SnGe4SiN8 in R3m by PET-OMat-S (machine-learned potential) (remark: without LO-TO splitting) → top zone-centre optical mode 788 1/cm
AlGa3P2Sb2 in P3m1 by PET-OMat-S (machine-learned potential) (remark: without LO-TO splitting) → top zone-centre optical mode 400 1/cm
Pd4PtAg4 intermetallic in I4/mmm by PET-OMat-S (machine-learned potential) (remark: without LO-TO splitting) → top zone-centre optical mode 168 1/cm
TiCr2 in Fd-3m, +3.38% shear strain between [001] and [110] by r2SCAN meta-GGA (remark: without LO-TO splitting) → top zone-centre optical mode 411 1/cm
Pt2CuIn intermetallic in Fm-3m by HSE06 hybrid DFT (remark: without LO-TO splitting) → top zone-centre optical mode 178 1/cm
Ac4Se3STe2 in Cm, uniaxial [010] strain of +1% by DFT (PBEsol) (remark: without LO-TO splitting) → top zone-centre optical mode 226 1/cm
NaPS2 in C2/c by r2SCAN meta-GGA (remark: without LO-TO splitting) → top zone-centre optical mode 478 1/cm
wurtzite GaP by r2SCAN+D4 (remark: without LO-TO splitting) → top zone-centre optical mode 381 1/cm [measured: GaP (zinc blende, F-43m): highest zone-centre phonon = 367.3 cm⁻¹ (300 K, Raman scattering)]
Ge3Si5 in R3m, uniaxial [0001] strain of -1.6% by HSE12s (remark: without LO-TO splitting) → top zone-centre optical mode 512 1/cm
SnPtS2Te2 in P2/m, -2.4% uniaxial strain along [100] by rVV10 (remark: doubtful: it relaxed to a cell whose proportions differ from the given one's by over 8%; without LO-TO splitting) → top zone-centre optical mode 274 1/cm
Ti2W3 intermetallic in R-3m, (0001) in-plane biaxial strain of +3% by EAM (force field) (remark: without LO-TO splitting) → top zone-centre optical mode 292 1/cm
Cu2BeBrCl3 in Cm by GFN1-xTB (tight binding) (remark: without LO-TO splitting) → top zone-centre optical mode 560 1/cm
Al3GaSbAs3 in R3m, uniaxial [1-100] strain of -2.4% by DFT (PBEsol) (remark: without LO-TO splitting) → top zone-centre optical mode 364 1/cm
Sn3Ge2Si3 in P3m1 by PET-OMat-S (machine-learned potential) (remark: without LO-TO splitting) → top zone-centre optical mode 354 1/cm
LuSbO4 in I41/a, on the lattice of LaSbO4 by DFT (PBEsol) (remark: without LO-TO splitting) → top zone-centre optical mode 611 1/cm
KRbNaBiF6 in F-43m by SevenNet-l3i5 (machine-learned potential) (remark: without LO-TO splitting) → top zone-centre optical mode 459 1/cm
Nb3Co2Cu intermetallic in P-3m1 by MACE-MPA-0 (machine-learned potential) (remark: without LO-TO splitting) → top zone-centre optical mode 246 1/cm
B4N2PAs in P3m1 by r2SCAN meta-GGA (remark: without LO-TO splitting) → top zone-centre optical mode 1002 1/cm
CoIn intermetallic in Pm-3m by HISS (remark: doubtful; without LO-TO splitting) → top zone-centre optical mode 150 1/cm
BaC2N2Se2 in C2/c by PET-OMat-S (machine-learned potential) (remark: without LO-TO splitting) → top zone-centre optical mode 2070 1/cm
ZrTi3Sb2P2 in P3m1 by PET-OMat-S (machine-learned potential) (remark: without LO-TO splitting) → top zone-centre optical mode 390 1/cm
KAgF2 (potassium silver fluoride) in P63/mmc by r2SCAN meta-GGA (remark: without LO-TO splitting) → top zone-centre optical mode 350 1/cm
K2SCl4 in I4/mmm by PBE0 (remark: without LO-TO splitting) → top zone-centre optical mode 271 1/cm
Mg3SnS4 (magnesium tin sulfide) in P4/mmm, +3.6% [100]/[001] shear strain by HSE06 hybrid DFT (remark: without LO-TO splitting) → top zone-centre optical mode 319 1/cm